DFT results

MnTiO4 in Cmmm
functional: r2SCAN+U
density: 4.68 g/cm³
energy above competing phases: 13 meV/atom

InSbS$_4$ in P2/m, no. 10
functional: r2SCAN+rVV10
density: 4.39 g/cm³
energy above competing phases: 68 meV/atom
cohesive energy: 3.33 eV/atom

Ca$_3$PtI$_3$ in P2$_1$/m, no. 11
functional: a learned potential, on a structure that the potential relaxed and DFT didn't
volume by a learned potential, on a structure that it relaxed and DFT didn't: 33.30 Å³ per atom
formation energy by a learned potential, on a structure that it relaxed and DFT didn't: -1.392 eV per atom
energy above rivals by a learned potential, on a structure that it relaxed and DFT didn't: 74 meV per atom

Y3Th6N8 in P-31m, (2-1-11) surface
functional: DFT-r2SCAN
surface energy: 1.2 J/m2

LiBeSb in P6$_3$mc, no. 186
functional: r2SCAN+rVV10
shear modulus: 54 GPa
Young's modulus: 125 GPa

Sc$_4$SeS$_4$ in C2/m, no. 12
functional: r2SCAN, with independent particles
film's extinction coefficient k at 365 nm: 0.83
film's refractive index n at 365 nm: 2.93

MnNiZn in Cmcm, no. 63
functional: DFT-r2SCAN
remark: the magnetic order is undecided
magnetic moment: 1.3 μB/atom

AlOs2O6 in P42/mnm
functional: DFT-r2SCAN
formation energy: -1.7 eV/atom

β-NiS
functional: DFT-r2SCAN
volume: 14 Å³/atom
experimental value: volume 13.96 Å³/atom (diffraction)

YAlTeO$_6$ in P312, no. 149, temperature: 300
functional: DFT-r2SCAN
lattice thermal conductivity in its best direction at 300 K by the Boltzmann equation in r2SCAN: 13.96 W/(m K)
mean lattice thermal conductivity with one isotope of each element at 300 K by the Boltzmann equation in r2SCAN: 13.08 W/(m K)
share of the heat-carrying phonons' scattering that is by four-phonon collisions at 300 K by the Boltzmann equation in r2SCAN: 2.5 %
free path beyond which half of the heat is carried at 300 K by the Boltzmann equation in r2SCAN: 47.1 nm
lattice thermal conductivity along a at 300 K by the Boltzmann equation in r2SCAN: 13.96 W/(m K)
lattice thermal conductivity along b at 300 K by the Boltzmann equation in r2SCAN: 13.96 W/(m K)

LiTiPtIn in F$\bar{4}$3m, no. 216
functional: DFT-r2SCAN
shear modulus: 64 GPa
Young's modulus: 165 GPa

SnGeO$_3$ in R$\bar{3}$, no. 148
functional: HSE06+D3
theoretical band gap: 2.6 eV

B2 MnNi (210) surface in Pm$\bar{3}$m, no. 221
functional: DFT-r2SCAN
surface energy: 2.2 J/m2

defect chalcopyrite HgIn$_2$Te$_4$
functional: r2SCAN+rVV10
formation energy: -0.4 eV/atom

WMoTe$_2$Se$_2$ in P$\bar{6}$m2, no. 187
functional: HSE06+D3
magnetic moment: 0.0 μB/atom

LuMnO$_3$ in Pnma, no. 62
functional: r2SCAN+U
theoretical least direct gap: 0.56 eV
theoretical band gap with spin-orbit coupling: 0.53 eV
experimental value: LuMnO3 (P63cm): smallest direct gap 1.5 eV (film, direct Tauc plot), band gap 1.1 eV (single crystal, onset of optical conductivity)